ZnTe [F-43m], at 0.5 GPa / PBEsol on HSE06 bands + spin-orbit coupling / directionally averaged electron mobility at 300 K: 1448 cm² V⁻¹ s⁻¹ / p-type carrier mobility at 300 K (orientational average): 175.2 cm² V⁻¹ s⁻¹; vs experimental value: ZnTe (F-43m) at ambient pressure: electron mobility = 340 cm²/(V s) (298 K), hole mobility = 100 cm²/(V s) (298 K)
CaHg [R-3m] / PET-OMAD-S (machine-learned potential) / cell volume per atom: 25.7 Å^3/atom
PtRh [P-3m1] / GGA-PBE / average DOS within approximately ±0.2 eV of the Fermi level: 1.784 states/eV per atom / Fermi-surface average of vF: 3.259 10⁵ m/s / intraband plasma frequency ωp (isotropic average): 7.070 eV / in-plane Drude plasma frequency: 7.327 eV / unscreened plasma frequency along c: 6.527 eV / direction-averaged resistivity scaling figure of merit (ρ0λ): 4.684 10⁻¹⁶ Ω m²
AlB2-type ZrB2 [P6/mmm] / PW91 / average DOS within approximately ±0.2 eV of the Fermi level: 0.104 states/eV per atom
TiTaZrAl5 [P4/mmm] / PET-OMAD-S (machine-learned potential) / stiffness matrix element C44: 83.77 GPa / isotropic Poisson ratio (VRH): 0.249 / isotropic aggregate VP: 5.885 km/s / polycrystalline transverse sound velocity: 3.404 km/s / Debye characteristic temperature from elastic data: 441.4 K
ZnHgSe2 [P-4m2] / SCAN / cell volume per atom: 25.6 Å^3/atom
CaMg2Bi2 [P-3m1] / GGA-PBE / calculated smallest valence-to-conduction band gap at the same k-point: 0.506 eV
wurtzite MgSe [P63mc], (0001) plane strained biaxially by -1% / GGA-PBEsol / strain perpendicular to the (0001) plane: 1.026 %